formula	space group	theory	V/N [A^3/atom]	experiment
cubic ordered Mn$_3$Ge$_{0.5}$Si$_{0.5}$	Pm$\bar{3}$	DFT (PBEsol)	10.9	-
triclinic Al$_{12}$Hf$_4$Sc$_3$Zr	P1	PET-OMat-S (machine-learned potential)	18.7	-
theta-aluminum oxide	C2/m	r2SCAN meta-GGA	9.4	volume 9.37 Å³/atom (diffraction)
magnesium metasilicate post-perovskite	-	rigid-ion Morse (force field)	8.7	MgSiO3 (Pbca): volume 10.41 Å³/atom (diffraction)
tetragonal Ce$_2$Cu$_2$In	P4/mbm	DFT (PBEsol)	21.2	-
alpha-tungsten monoboride	I4$_1$/amd	SevenNet-0 (machine-learned potential)	10.6	volume 10.27 Å³/atom (diffraction)
orthorhombic Li$_2$SnO$_3$ (lithium stannate)	Cmc2$_1$	MACE-MPA-0+D3(BJ) (machine-learned potential)	11.9	-
cubic AlPtRuZn	F$\bar{4}$3m	r2SCAN+SOC	13.6	-